Calculated properties

## strontium ruthenium germanide SrRu$_{2}$Ge$_{2}$ [Fddd]
DFT (r2SCAN) results
average Bader charge of Sr: 1.45 e
average Bader charge of Ru: -0.64 e
average Bader charge of Ge: -0.08 e

## Y$_{2}$CN$_{3}$Br [Cmmm]
DFT (r2SCAN) results
Br 4p orbital occupancy per atom: 5.4
band center ε_4p − E$_{VBM}$ of occupied Br states: -3.64 eV

## intermetallic IrGa$_{2}$Al [Cmcm]
DFT (r2SCAN) results
reflectivity (450 nm): 46 %
reflectivity (550 nm): 47 %
reflectivity (633 nm): 45 %
reflectivity (650 nm): 44 %

## C$_{6}$H$_{4}$BF$_{3}$O$_{2}$ [P$\bar{1}$]
r2SCAN+rVV10 results
formation energy: -0.83 eV per atom

## C$_{7}$H$_{8}$BrNO$_{2}$ [P2$_{1}$/c]
r2SCAN+rVV10 results
N 2p orbital occupancy per atom: 3.9
band center ε_2p − E$_{VBM}$ of occupied N states: -7.75 eV
Br 4p orbital occupancy per atom: 5.7
band center ε_4p − E$_{VBM}$ of occupied Br states: -0.43 eV

## MnNa$_{2}$GeO$_{4}$ [Pc]
r2SCAN+U results
Néel point: 2.5 K
T$_{MFA}$: 3.7 K
Curie-Weiss temperature θ$_{CW}$: -2.3 K
width of the magnon spectrum: 0.46 meV
maximum spin wave speed c$_{max}$: 0.23 km s⁻¹
smallest spin wave velocity: 0.10 km s⁻¹

## C$_{13}$H$_{16}$FN$_{5}$O$_{2}$S$_{2}$ [P$\bar{1}$]
r2SCAN+rVV10 results
energy above the hull (EAH): 274 meV atom⁻¹
atomisation energy per atom: 4.63 eV per atom
ρ$_{calc}$: 1.59 g cm⁻³

## cerium gold germanide CeAuGe [P6$_{3}$/mmc]
DFT (r2SCAN) results
N(E$_{F}$) including spin-orbit coupling: 0.19 per eV per atom

## C36H30As2N2O4Pd [P-1]
r2SCAN+rVV10 results
energy above the hull (EAH): 294 meV atom⁻¹
atomisation energy per atom: 5.06 eV per atom
ρ$_{calc}$: 1.74 g cm⁻³

## Sb$_{4}$O$_{5}$Cl$_{2}$ [P2$_{1}$/c]
r2SCAN+rVV10 results
computed direct band gap: 3.33 eV
computed band gap with SOC: 2.80 eV
experiment: band gap 3.36 eV (monoclinic, powder, UV-vis diffuse reflectance)

## intermetallic Ba$_{2}$AgZn$_{2}$Al [Ibam]
DFT (r2SCAN) results
electronic DOS at the Fermi energy: 0.59 per eV per atom

## intermetallic Pd$_{3}$Ag$_{4}$Au$_{2}$ [C2/m]
DFT (r2SCAN) results
real dielectric function ε$_{1}$(633 nm): -7.3
imaginary relative permittivity (2nk) at 633 nm: 15

## Sc$_{3}$SiTe$_{2}$ [C2/m]
DFT (r2SCAN) results
C$_{44}$: 53.1 GPa
C$_{55}$: 53.4 GPa
C$_{66}$: 45.5 GPa
C$_{15}$: -13.8 GPa
C$_{25}$: 14.3 GPa
C$_{35}$: -0.1 GPa

## calcium bismuth oxide Ca$_{6}$BiO$_{8}$ [Fm$\bar{3}$m]
DFT (r2SCAN) results
N(E$_{F}$) including spin-orbit coupling: 0.21 per eV per atom

## Na3LiU2Te6 [C2/m]
hybrid DFT (HSE06) results
computed band gap E$_{g}$: 1.56 eV

## intermetallic CaPt$_{3}$Ga$_{4}$ [P4/mmm]
DFT (r2SCAN) results
N(E$_{F}$) including spin-orbit coupling: 0.43 per eV per atom